Calculated properties

1. tetragonal GeS2 (space group #122): r2SCAN+rVV10 static k value 8.3
2. La2CaGeCl4 (space group #164): r2SCAN+rVV10 theoretical Kane energy parameter of the lowest vertical band-to-band transition 1.10 eV
3. AlO2H (space group #31): DFT (r2SCAN) volume per atom 7.1 Å³ per atom [experiment: volume = 7.05 Å³/atom (diffraction)]
4. In2ZnSe2S2 (space group #5): r2SCAN, averaged at 300 K average effective mass of holes 0.50 mₑ
5. TaIrGe (space group F-43m): DFT (PBE) net spin moment 0.00 μB/atom
6. NaI3Br3 (space group #1): at 0 K, r2SCAN largest clamped electro-optic coefficient 13.93 pm/V, max. n³r^S 108.7 pm/V, largest clamped electro-optic figure of merit n³r/ε with ε along the field 20.77 pm/V
7. YThC2 (space group R-3m): DFT (r2SCAN) crystal density 8.00 g/cm³, ΔE vs. competing phases 183 meV/atom, cohesion energy 6.58 eV per atom, DOS(EF) 1.15 per eV per atom
8. KNaSb2S4 (space group P1): hybrid DFT (HSE06) theoretical minimum direct band gap 2.06 eV
9. CuBr-IV: r2SCAN+rVV10 electron effective mass for density of states calculations 0.27 mₑ, smallest principal value of the conduction-band effective mass tensor 0.26 mₑ, electron effective mass in the heaviest direction 0.30 mₑ, vertical energy gap from the conduction band edge to the next band up 2.96 eV, hole density-of-states effective mass 2.96 mₑ, effective hole mass mh* along the direction of smallest mass 1.33 mₑ [experiment: CuBr (F-43m): electron mass = 0.28 m_e (from exciton shifts and reduced mass 0.23, exciton band shift ratio), hole mass = 1.4 m_e (from emission band temperature shift, exciton-electron collision emission)]
10. LuPt2Ga2 (space group I4/mmm): DFT (r2SCAN) width of the energy window where the principal components of Re ε differ in sign 0.00 eV, CIELAB chroma 34, L* 82, CIELAB a* 2, b* 34, minimum plasma frequency over polarization directions 6.12 eV
11. AlSc3O (space group #221): linear response in r2SCAN electron-phonon coupling parameter λel-ph 0.41
12. Bi4Th3 (space group #220): DFT (r2SCAN) volume per atom 32.2 Å³ per atom
13. AlZr2 (space group #140): isotropic Eliashberg theory in r2SCAN isotropic Eliashberg Tc (r2SCAN) 1.6 K
14. KNaI2O6 (space group #4): DFT (r2SCAN) net spin moment 0.00 μB/atom
15. Cs2ZnSiO4 (space group I-4): DFT (LDA) net spin moment 0.00 μB/atom
16. Ni3ZrH4 (space group #215): DFT (r2SCAN) enthalpy of formation -0.18 eV per atom
17. CrTlO3 (space group #62): r2SCAN+U, averaged at 300 K average effective mass of holes 3.09 mₑ
18. K2TeCl6 (space group #14): hybrid DFT (HSE06) theoretical band-gap energy 3.42 eV
19. Pt2MgLi (space group #225): DFT (r2SCAN) phonon-limited resistivity at 300 K along the most conductive direction (r2SCAN) 3.38 μΩ cm, resistivity ratio of the least conductive to the most conductive direction at the r2SCAN level 1, phonon-limited resistivity at 77 K from the Ziman formula (r2SCAN) 0.68 μΩ cm, phonon-limited temperature coefficient of resistivity α (r2SCAN, 300 K) 0.356 % per K, electron transport lifetime τtr at 300 K (Drude model, r2SCAN) 26.8 fs, plasma energy ħω_p (r2SCAN) 7.36 eV
20. Mg2Ti4C3O3 (space group P-3m1): DFT (PBEsol) enthalpy of formation -1.84 eV per atom
21. TaNi2 (space group I4/mmm): phonons alone in r2SCAN, at 300 K electron MFP at 300 K from r²SCAN 9.1 nm
22. Al4CrO10H5 (space group #62): r2SCAN+rVV10 enthalpy of formation -2.43 eV per atom
23. Be2Au (space group #227): DFT (r2SCAN) theoretical band-gap energy 0.00 eV
24. InKCl3F (space group #188): DFT (r2SCAN) highest zone-centre vibrational wavenumber excluding the longitudinal-optical (LO) shift 469 cm⁻¹, frequency of the most intense Raman mode in the 120–400 cm⁻¹ range 296 cm⁻¹, absolute Raman efficiency of the dominant line in the 120–400 cm⁻¹ window 121.1 10⁻⁹ per cm and steradian, Raman efficiency summed over all non-longitudinal modes between 120 and 400 cm⁻¹ 172.8 10⁻⁹ per cm and steradian, peak area of the strongest Raman mode in the 120–400 cm⁻¹ region normalized to the area of the entire spectrum 43 %
25. Pt2YCaP2 (space group #187): r2SCAN+rVV10 α_sol (flat surface) 51 %, Q_LSP (−ε′/ε″) at 633 nm 0.00, optical reflectivity at a wavelength of 633 nm 48 %
26. CdCl2 (space group #166): r2SCAN, of the electrons alone, at long wavelengths birefringence Δn 0.155, refractive index 1.798 [experiment: refractive index = 1.714 (at 589 nm, least principal value)]
27. ScIrSn4 (space group P4/nbm): DFT (r2SCAN) width of the energy window where the principal components of Re ε differ in sign 0.00 eV, CIELAB chroma 1, L* 76, CIELAB a* 0.00, b* -1, minimum plasma frequency over polarization directions 2.44 eV
28. Li2Br3O4Cl (space group #1), gap: HSE06, wavelength: 589, thickness: 500: an independent-particle absorption spectrum (r2SCAN+rVV10, shifted to HSE06's gap) reciprocal dispersive power 16.2
29. elpasolite ScNaK2F6, temperature: 300: PET-MAD, anharmonic (SCPH), on a structure that the potential relaxed and DFT didn't static ω_min in the supercell (SCPH, ML potential, T = 300 K) -30 cm⁻¹, lowest cell-doubling ω_static (SCPH, 300 K, MLIP) -30 cm⁻¹, degree of anharmonicity at 300 K with zero-point vibrations included (SCPH, ML potential) 0.35, dynamical stabilization temperature (SCPH, machine-learned potential) 520 K, σ^A (300 K, SCPH, MLIP, no zero-point motion) 0.35
30. Al3Mn8B6 (space group #65): DFT (r2SCAN) modulus of rigidity 121.2 GPa, elastic modulus (E) 288 GPa
31. TeBr2Cl2 (space group #15): r2SCAN+rVV10 crystal density 3.78 g/cm³, ΔE vs. competing phases 7 meV/atom, cohesion energy 2.21 eV per atom
32. Ga2GeP2 (space group #44): DFT (r2SCAN) net spin moment 0.00 μB/atom